optB88-vdW gives a neutral C vacancy (next to 3 Nb and 3 Y) in Y2Nb2C3 (space group P-1) (35-atom cell, from the pure elements) (remark: doubtful: it includes the strain energy of another functional's geometry) a ΔE<sub>f</sub> of 2.2 eV.

DFT (PBEsol) predicts that Ta<sub>4</sub>InSe<sub>4</sub>S<sub>4</sub> (space group F-43m, No. 216) has an E<sub>form</sub> of -0.9 eV/atom.

HSE06+D3(BJ) gives Sn<sub>4</sub>S<sub>3</sub>Se<sub>3</sub>Te<sub>2</sub> (space group Pm, No. 6) a near-Fermi-level density of states (DOS, window half-width ≈ 0.4 eV) of 0.119 states/eV per atom.

r2SCAN meta-GGA predicts that Br<sub>i</sub><sup>0</sup> in Cs<sub>2</sub>SrMnBr<sub>6</sub> (space group P-3m1, No. 164) (30 atoms/cell) has a maximum host-atom displacement of 0.823 angstrom.

optB88-vdW gives the (001) surface of NbWMo2C2 (space group P21) (18.2 Å film) a near-Fermi-level density of states (DOS, window half-width ≈ 0.2 eV) of 0.621 states/eV per atom.

r2SCAN meta-GGA gives Sc substituting for Y (8-fold site) in Y5Ge3 (space group P63/mcm) (1 in 20) a lattice parameter a of 8.477 angstrom, a c lattice constant of 6.401 angstrom, an average distance from the dopant site to its 8 nearest neighbors of 3.045 angstrom and a volumetric strain based on volume per atom of -1.086 %.

r2SCAN meta-GGA gives Cr substituting for Pt in NbSnPtS6 (space group P3m1) (1 in 4) (remark: doubtful: it includes the strain energy of another functional's geometry) a substitution energy E<sub>sub</sub> of -0.5 eV.

HSE06 hybrid DFT predicts that V<sub>Mg</sub><sup>0</sup> (site 1 of 3) in Mg<sub>9</sub>In<sub>4</sub> (space group I4/m, No. 87) (in the magnesium-rich limit, using a cell of 39 atoms) (remark: doubtful: it includes the strain energy of another functional's geometry) has a ΔE<sub>f</sub> of 0.7 eV.

HSE06 hybrid DFT gives Ni substituting for Cu (4-fold site) in Sr3Cu9Al2 (space group C2/m) (1 in 18) a substitution energy E<sub>sub</sub> of 0.0 eV.

rVV10 gives OsClBr3 (space group Cc) a largest on-site spin moment of 1.162 μB.

HSE06 hybrid DFT predicts that Mn<sub>i</sub><sup>0</sup> in VMn<sub>2</sub>Se<sub>3</sub> (space group Pm, No. 6) (24 atoms/cell) has a theoretical largest eigenvalue gap in the neighborhood of the Fermi level of 0.457 eV, a theoretical occupied-unoccupied gap of 0.457 eV and a largest on-site spin moment of 4.402 μB.

r2SCAN+SOC gives the (10-10) surface of SrAu2In (space group P63/mmc) (8.3 Å film) a theoretical band-gap energy of 0.0 eV.

DFT-LDA gives Ni<sub>2</sub>AlSiGe<sub>2</sub> (space group P1, No. 1) (remark: doubtful: it includes the strain energy of another functional's geometry) an E<sub>form</sub> of -0.4 eV/atom.

r2SCAN+D3(BJ) gives the Al<sub>6</sub>P<sub>5</sub>Sb(100) surface (space group C2, No. 5) (5.9 Å thick) an electron affinity (EA) of 5.0 eV.

In experiments on bulk Ba2Cu2Cd2S5 (C2/m), the band gap is 2.21 eV (UV-vis diffuse reflectance). HSE06 hybrid DFT predicts that the (100) surface of Ba2Cu2Cd2S5 (space group C2/m) (13.2 Å film) has a theoretical minimum vertical band gap of 2.225 eV.

PET-OMAD-S (machine-learned potential) predicts that LaScLu<sub>2</sub>S<sub>6</sub> (space group Pmn2<sub>1</sub>, No. 31) has an average volume per atom of 22 Å3/atom.

DFT (PBEsol) gives I<sub>Te</sub> in Cs<sub>2</sub>NaLiTe<sub>2</sub> (space group P-4m2, No. 115) (on 1 of 8 sublattice sites) a theoretical largest eigenvalue gap in the neighborhood of the Fermi level of 2.042 eV and a theoretical occupied-unoccupied gap of 0.000 eV.

HISS gives Ni substituting for Nb in Nb3S4 (space group P63/m) (1 in 12) a near-Fermi-level density of states (DOS, window half-width ≈ 0.4 eV) of 0.240 states/eV per atom.

HSE06 hybrid DFT gives the Y<sub>2</sub>FeNiGe<sub>4</sub>(010) surface (space group Amm2, No. 38) (10.2 Å thick) (remark: doubtful: it includes the strain energy of another functional's geometry) a surface energy γ of 0.6 J/m2.

r2SCAN meta-GGA gives Rh<sub>Co</sub> in Zr<sub>4</sub>CoP (space group P4/mcc, No. 124) (on 1 of 4 sublattice sites) a near-Fermi-level density of states (DOS, window half-width ≈ 0.4 eV) of 0.905 states/eV per atom.

r2SCAN-L gives Hg<sub>Ga</sub> in TiCoPdGa (space group F-43m, No. 216) (on 1 of 8 sublattice sites) a near-Fermi-level density of states (DOS, window half-width ≈ 0.4 eV) of 0.543 states/eV per atom, a spin polarization near E<sub>F</sub> of 7.51 % and a largest on-site spin moment of 1.358 μB.

Experimentally, Au (Fm-3m) has a mean surface energy of 1.41 J/m² (near melting point). PBEsol+D3(BJ) predicts that the Au(0001) surface (space group R-3m, No. 166) (4.8 Å thick) (remark: doubtful: it includes the strain energy of another functional's geometry) has a surface energy γ of 1.7 J/m2.

r2SCAN meta-GGA predicts that the MgZn<sub>3</sub>Se<sub>3</sub>Te(11-20) surface (space group P3m1, No. 156) (4.1 Å thick) has an electron affinity (EA) of 2.9 eV.

optB88-vdW gives Se substituting for S (site 4 of 7) in Hf3ZrS7Te (space group P3m1) (1 in 28) a near-Fermi-level density of states (DOS, window half-width ≈ 0.4 eV) of 0.170 states/eV per atom.